1. Ir2RuPtSi8 (Pmm2, #25): revPBE calculated energy gap 0.00 eV
2. ZnHfF6 (Fm-3m, #225): r2SCAN calculated energy gap 6.90 eV
3. HfSiO4 (hafnium orthosilicate) (Cmmm, #65): GW (G₀W₀@PBE) calculated energy gap 3.84 eV; vs observed: HfSiO4 (amorphous): band gap 6.0 eV
4. Bi2FeGaO6 (R3, #146): HSE06 calculated energy gap 3.19 eV
5. CsCl-type platinum manganese: PW91 calculated energy gap 0.00 eV; vs observed: MnPt (P4/mmm): band gap 0 eV (metallic, no gap)
6. ZnCdTe2 (R3m, #160): HSE06@PBE calculated energy gap 1.36 eV
7. L12 VPt3: WC calculated energy gap 0.00 eV
8. YSc2GaN4 (I4/mmm, #139): PBEsol calculated energy gap 0.48 eV
9. InGaTe2 (P-6m2): RPBE calculated energy gap 0.33 eV
10. LaCuOSe (P4/nmm), -1.5% biaxial strain in the (110) plane, other dimensions held: PBEsol0 calculated energy gap 3.28 eV; vs observed: unstrained LaCuOSe (P4/nmm): band gap 2.8 eV (direct)
11. Li4CaN2 (I41/amd), +2.4% biaxial strain in the (001) plane: PW91 calculated energy gap 1.36 eV
12. MgCd7S6Se2 (P3m1): PBEsol calculated energy gap 0.76 eV
13. bcc scandium: revPBE calculated energy gap 0.00 eV; vs observed: Sc (P63/mmc): band gap 0 eV (a metal, no gap)
14. Y3Sc2AlN6 (Cm, #8), biaxially strained by +0.8% in the (100) plane: r2SCAN calculated energy gap 0.72 eV
15. HfF2I2 (Cmmm, #65), at a pressure of 1 GPa: PBE+D3(BJ) calculated energy gap 1.37 eV
16. PbTiO2S (P4/mmm, #123), at the lattice parameters of PbHfO2S: r2SCAN calculated energy gap 0.71 eV
17. TlGaSeTe (Fmmm, #69), +2% strain along [100], no Poisson relaxation: HSE06@PBE calculated energy gap 0.92 eV
18. CuTe2I (P2_1/c, #14): PBEsol+D3(BJ) calculated energy gap 0.75 eV; vs observed: optical gap 1.2 eV (single crystal, 298 K, spectral reflectance)
19. RbLiTaNbO6 (R3m, #160): LDA calculated energy gap 2.39 eV
20. Ga3AlP3Sb (P3m1), +3% biaxial strain in the (10-10) plane: HSE06 (remark: doubtful: the step to a band edge, which was taken from another method's bands, may not hold here) calculated energy gap 0.00 eV
21. BaSrZr2O6 (P4/mmm, #123): HSE06@PBE calculated energy gap 5.10 eV
22. SnPtS4, sheet: HSE06@PBE calculated energy gap 2.10 eV
23. SrMg2N2 (P4mm), -1.5% uniaxial strain along [100]: GW (G₀W₀@PBE) calculated energy gap 1.94 eV
24. Cu2ZnSnO4 (P4mm): revPBE+D3(BJ) calculated energy gap 0.00 eV
25. Ga2PSb (P-4m2, #115): PBE+rVV10L (remark: doubtful: the gap is so narrow that the bands may be crossed or inverted) calculated energy gap 0.14 eV
26. Ta3V3GaGe (R3, #146), at a pressure of 5 GPa: PBEsol calculated energy gap 0.00 eV
27. high quartz (silicon dioxide), (11-20) in-plane biaxial strain of +2%, no out-of-plane cell relaxation: HSE06@PBE calculated energy gap 7.32 eV; vs observed: unstrained SiO2 (amorphous, fused silica): band gap 9.0 eV (298 K)
28. Ga3AlN4 (Amm2), -1% uniaxial strain along [010]: PBE calculated energy gap 2.42 eV; vs observed: Al0.25Ga0.75N (alloy): optical gap 4.2 eV (film, nanostructure, 10 K, approximate absorption edge, waveguide layer in GaN quantum dot heterostructure, photoluminescence excitation)
29. NaNbN2 (R-3m, #166), biaxially strained by +3% in the (0001) plane: HSE06@PBE calculated energy gap 2.25 eV
30. Tl2NiSnTe4 (I-42m, #121): LDA calculated energy gap 0.00 eV
31. Ge2Si3C3Sn2 (P3m1, #156), biaxially strained by +1.5% in the (0001) plane: MS2 calculated energy gap 0.00 eV
32. MgZn2Te3 (P3m1), +0.8% biaxial strain in the (11-20) plane: r2SCAN calculated energy gap 1.76 eV